DFT results

AlTi4N3 (P63/mmc)
functional: DFT-PBEsol
remark: the same as without the splitting, since it is a metal in PBEsol
highest zone-center phonon frequency with LO-TO splitting: 621 cm^-1

carlinite (Tl2S)
functional: DFT (LDA)
lattice constant a: 11.924 Å
c-axis length: 17.476 Å
experiment: a = 12.12, c = 18.175 Å (X-ray diffraction)

orthorhombic EuF3
functional: LAK
remark: in its own antiferromagnetic order
net magnetic moment μ: 0.00 μ_B/atom

CoSb3 skutterudite
functional: DFT-PBE
formation energy per atom: -0.17 eV/atom
experiment: formation enthalpy = -66 kJ/mol (298 K, thermochemical tables)

ThOTe (P4/nmm, No. 129)
functional: vdW-DF2
remark: it relaxed far from the starting structure
cell volume per atom: 26.6 A^3/atom
experiment: volume = 21.47 Å³/atom (diffraction)

YAG (Y3Al5O12) (Ia-3d)
functional: DFT-r2SCAN
formation energy per atom: -3.57 eV/atom
experiment: formation enthalpy = -7177 kJ/mol, or -3.719 eV/atom (298 K, calorimetry)

K3YF6 (P21/c)
functional: vdW-DF2
remark: without LO-TO splitting
highest phonon wavenumber at q = 0 (without LO–TO splitting): 441 cm^-1

chalcopyrite CdSnAs2 (I-42d)
functional: optB86b-vdW
polycrystalline shear modulus G: 22.6 GPa
polycrystalline Young's modulus E: 59.0 GPa
isotropic Poisson's ratio: 0.308
single-crystal elastic constant C11: 70.7 GPa
single-crystal elastic constant C12: 41.7 GPa
single-crystal elastic constant C13: 41.8 GPa
experiment: Young's modulus = 75.3 GPa

SrBi2O6 (P-31m, No. 162)
functional: HSEsol
formation energy per atom: -1.38 eV/atom

cubic RbCaF3
functional: AM05
single-crystal elastic constant C33: 103 GPa
single-crystal elastic constant C44: 20.1 GPa
single-crystal elastic constant C66: 20.1 GPa

tetragonal Mo5Si3
functional: revPBE+D3
cell volume per atom: 13.7 A^3/atom
experiment: volume = 14.17 Å³/atom (diffraction)

LiZnN (F-43m)
functional: DFT-PBEsol
lattice constant a: 4.854 Å
experiment: a = 4.877 Å (fluorite type)

rock-salt EuSe
functional: DFT-PBEsol
lattice constant a: 5.974 Å
experiment: a = 6.194 Å (cubic, 298.15 K)

pyrochlore La2Zr2O7
functional: DFT-PBE
formation energy per atom: -3.49 eV/atom
experiment: formation enthalpy = -4102 kJ/mol, or -3.865 eV/atom (powder, 298 K, high-temperature oxide melt drop solution calorimetry)

beryllonite (NaBePO4) (P21/c)
functional: HSE06+D3
cell volume per atom: 10.4 A^3/atom
experiment: volume = 10.65 Å³/atom (diffraction)

Cs2ZnGe3Se8 (P212121, No. 19)
functional: r2SCAN-L
cell volume per atom: 31.6 A^3/atom
experiment: volume = 30.14 Å³/atom (293 K, diffraction)

orthorhombic GdScO3
functional: PBE0
remark: in its own antiferromagnetic order
net magnetic moment μ: 0.00 μ_B/atom

C14 ZrAl2 (P63/mmc, No. 194)
functional: r2SCAN-L
lattice constant a: 5.261 Å
c-axis length: 8.702 Å
experiment: a = 5.271, c = 8.758 Å (C14)

Ca3Cr2Si3O12 (Ia-3d, No. 230)
functional: SCAN
computed minimum direct band gap: 3.76 eV

NaBaP3O9 (P212121, No. 19)
functional: revPBE
formation energy per atom: -2.29 eV/atom

Na2CdGe2Se6 (Cc)
functional: optB86b-vdW
cell volume per atom: 27.5 A^3/atom
experiment: volume = 27.11 Å³/atom (296 K, diffraction)

triclinic CuWO4 (P-1, No. 2)
functional: r2SCANh
remark: in its own antiferromagnetic order
net magnetic moment μ: 0.00 μ_B/atom

AuI (P42/ncm, No. 138)
functional: BEEF-vdW, with its ensemble's spread
formation energy per atom: -0.12 eV/atom
experiment: formation enthalpy = 0.2 kcal/mol (298 K)

In4Se3 (Pnnm)
functional: BEEF-vdW
computed minimum direct band gap: 0.25 eV
experiment: band gap = 0.64 eV (orthorhombic, direct)